Computed values

[GGA-PBEsol] CoPb2 [I4/mcm], on the lattice of CoSn2: lowest q = 0 optical phonon frequency ν_opt (minus sign if imaginary) = 91.79 cm^-1
[r²SCAN] BaAs₂ [P2₁/m]: lowest q = 0 optical phonon frequency ν_opt (minus sign if imaginary) = 48.86 cm^-1
[GGA-PBEsol] CdHgZn2Te4 [I-4]: lowest q = 0 optical phonon frequency ν_opt (minus sign if imaginary) = 33.25 cm^-1, isotropic average of the lattice thermal conductivity tensor at room temperature = 2.640 W/(m K), lattice thermal conductivity κ⊥ (normal to c) at room temperature = 2.707 W/(m K), c-axis lattice thermal conductivity at room temperature = 2.505 W/(m K), direction-averaged lattice contribution to the thermal conductivity at room temperature with every element isotopically pure = 2.663 W/(m K)
[SevenNet-0 (machine-learned potential)] CaMgScWO6 [Cm]: lowest q = 0 optical phonon frequency ν_opt (minus sign if imaginary) = 104.4 cm^-1
[GGA-PBEsol] LaYO3 [P-3m1]: lowest q = 0 optical phonon frequency ν_opt (minus sign if imaginary) = 72.22 cm^-1, isotropic average of the lattice thermal conductivity tensor at room temperature = 3.141 W/(m K), lattice thermal conductivity κ⊥ (normal to c) at room temperature = 3.147 W/(m K), c-axis lattice thermal conductivity at room temperature = 3.130 W/(m K), direction-averaged lattice contribution to the thermal conductivity at room temperature with every element isotopically pure = 3.142 W/(m K)
[LDA] Cs₂SeN₂ [R3̄m]: lowest q = 0 optical phonon frequency ν_opt (minus sign if imaginary) = 65.53 cm^-1
[MACE-MPA-0 (machine-learned potential)] SnGe₄Si [Imm2], at 1.5 GPa: lowest q = 0 optical phonon frequency ν_opt (minus sign if imaginary) = 68.67 cm^-1
[GGA-PBEsol] Zn₂SnPbSb₄ [I4̄], at 3 GPa: lowest q = 0 optical phonon frequency ν_opt (minus sign if imaginary) = 27.76 cm^-1
[GGA-PBEsol] B-Ta2O5 [C2/c], -1% biaxial strain in the (001) plane: lowest q = 0 optical phonon frequency ν_opt (minus sign if imaginary) = 80.76 cm^-1, orientationally averaged electronic relative permittivity εr,∞ = 5.650, mean long-wavelength refractive index = 2.377 [observed: unstrained Ta2O5 (phase not stated): electronic permittivity = 4.84 (from refractive index squared), refractive index = 2.27 (at 488 nm)]
[r²SCAN] B₄P₃Sb [P3m1]: lowest q = 0 optical phonon frequency ν_opt (minus sign if imaginary) = 110.7 cm^-1
[HSE] NbNi₂ [Cmcm], -0.8% biaxial strain in the (001) plane (remark: doubtful): lowest q = 0 optical phonon frequency ν_opt (minus sign if imaginary) = 42.45 cm^-1
[GGA-PBEsol] KRbLi2S2 [P4mm]: lowest q = 0 optical phonon frequency ν_opt (minus sign if imaginary) = 90.38 cm^-1, isotropic average of the lattice thermal conductivity tensor at room temperature = 2.050 W/(m K), lattice thermal conductivity κ⊥ (normal to c) at room temperature = 2.482 W/(m K), c-axis lattice thermal conductivity at room temperature = 1.185 W/(m K), direction-averaged lattice contribution to the thermal conductivity at room temperature with every element isotopically pure = 2.072 W/(m K)
[HISS] Ta2MoN3 [R32]: lowest q = 0 optical phonon frequency ν_opt (minus sign if imaginary) = 183.4 cm^-1
[r²SCAN] SrBi2Ga2O7 [R32]: lowest q = 0 optical phonon frequency ν_opt (minus sign if imaginary) = -55.72 cm^-1, orientationally averaged electronic relative permittivity εr,∞ = 3.586, mean long-wavelength refractive index = 1.894, signed birefringence (nε − nω) = -0.165
[GGA-PBEsol] CaSc₂ZrO₆ [R3], at 2.5 GPa: lowest q = 0 optical phonon frequency ν_opt (minus sign if imaginary) = 177.0 cm^-1, orientationally averaged electronic relative permittivity εr,∞ = 4.567, mean long-wavelength refractive index = 2.137, signed birefringence (nε − nω) = -0.076
[r²SCAN] chalcopyrite CuGaTe2 [I-42d]: lowest q = 0 optical phonon frequency ν_opt (minus sign if imaginary) = 59.71 cm^-1, isotropic average of the lattice thermal conductivity tensor at room temperature = 12.21 W/(m K), lattice thermal conductivity κ⊥ (normal to c) at room temperature = 12.06 W/(m K), c-axis lattice thermal conductivity at room temperature = 12.52 W/(m K), direction-averaged lattice contribution to the thermal conductivity at room temperature with every element isotopically pure = 12.49 W/(m K) [observed: thermal conductivity = 8 W/(m K) (polycrystal, 295 K, laser flash with Dulong-Petit heat capacity), thermal conductivity = 0.064 W/(cm K) (chalcopyrite), thermal conductivity = 7.4 W/(m K) (300 K)]
[PET-OMat-S (machine-learned potential)] Mg₅AsP₇ [Cm]: lowest q = 0 optical phonon frequency ν_opt (minus sign if imaginary) = 73.12 cm^-1
[MACE-MPA-0 (machine-learned potential)] NiAs-type ScTe [P63/mmc], +2% biaxial strain in the (11-20) plane: lowest q = 0 optical phonon frequency ν_opt (minus sign if imaginary) = 102.8 cm^-1
[MACE-MPA-0 (machine-learned potential)] AlSb [P6₃/mmc], -2% biaxial strain in the (0001) plane: lowest q = 0 optical phonon frequency ν_opt (minus sign if imaginary) = 94.64 cm^-1
[r²SCAN] Mg₂CdHgTe₄ [P3m1], -2% biaxial strain in the (0001) plane: lowest q = 0 optical phonon frequency ν_opt (minus sign if imaginary) = 20.50 cm^-1
[HSE] PdNiGe [P4/nmm]: lowest q = 0 optical phonon frequency ν_opt (minus sign if imaginary) = 105.8 cm^-1
[GGA-PBEsol] B₂Al₂NP₃ [C2]: lowest q = 0 optical phonon frequency ν_opt (minus sign if imaginary) = 196.0 cm^-1
[PET-OMAD-S (machine-learned potential)] Ni2AuSn [Fm-3m]: lowest q = 0 optical phonon frequency ν_opt (minus sign if imaginary) = 138.1 cm^-1
[rVV10] ordered GaSe₀.₂₅S₀.₇₅ [Cm]: lowest q = 0 optical phonon frequency ν_opt (minus sign if imaginary) = 65.62 cm^-1
[PET-OMat-S (machine-learned potential)] Mg₂CdP₂ [P3m1]: lowest q = 0 optical phonon frequency ν_opt (minus sign if imaginary) = 107.7 cm^-1, isotropic average of the lattice thermal conductivity tensor at room temperature = 1.196 W/(m K), lattice thermal conductivity κ⊥ (normal to c) at room temperature = 1.182 W/(m K), c-axis lattice thermal conductivity at room temperature = 1.225 W/(m K), direction-averaged lattice contribution to the thermal conductivity at room temperature with every element isotopically pure = 1.200 W/(m K)
[r²SCAN] RbKF2 [Fm-3m]: lowest q = 0 optical phonon frequency ν_opt (minus sign if imaginary) = 131.6 cm^-1
[GGA-PBEsol] TiIrCuAl [F4̄3m]: lowest q = 0 optical phonon frequency ν_opt (minus sign if imaginary) = 108.9 cm^-1, λe-ph = 0.864, electron MFP at room temperature = 1.740 nm
[GGA-PBEsol] VWIrCu [Pmmm]: lowest q = 0 optical phonon frequency ν_opt (minus sign if imaginary) = 127.4 cm^-1, λe-ph = 0.456, electron MFP at room temperature = 6.418 nm
[r²SCAN] Pb₃SnSe₃Te [R3m], -2% biaxial strain in the (0001) plane: lowest q = 0 optical phonon frequency ν_opt (minus sign if imaginary) = 33.50 cm^-1
[PET-OMAD-S (machine-learned potential)] ZrTaGe₂Si₂ [C2/m]: lowest q = 0 optical phonon frequency ν_opt (minus sign if imaginary) = 123.9 cm^-1
[r²SCAN] Co₃InAl₂ [P4/mmm]: lowest q = 0 optical phonon frequency ν_opt (minus sign if imaginary) = 122.8 cm^-1
[GGA-PBEsol] Na₂Hf₂O₅ [C2/m], +0.75% uniaxial strain along [100]: lowest q = 0 optical phonon frequency ν_opt (minus sign if imaginary) = 44.87 cm^-1, orientationally averaged electronic relative permittivity εr,∞ = 3.064, mean long-wavelength refractive index = 1.750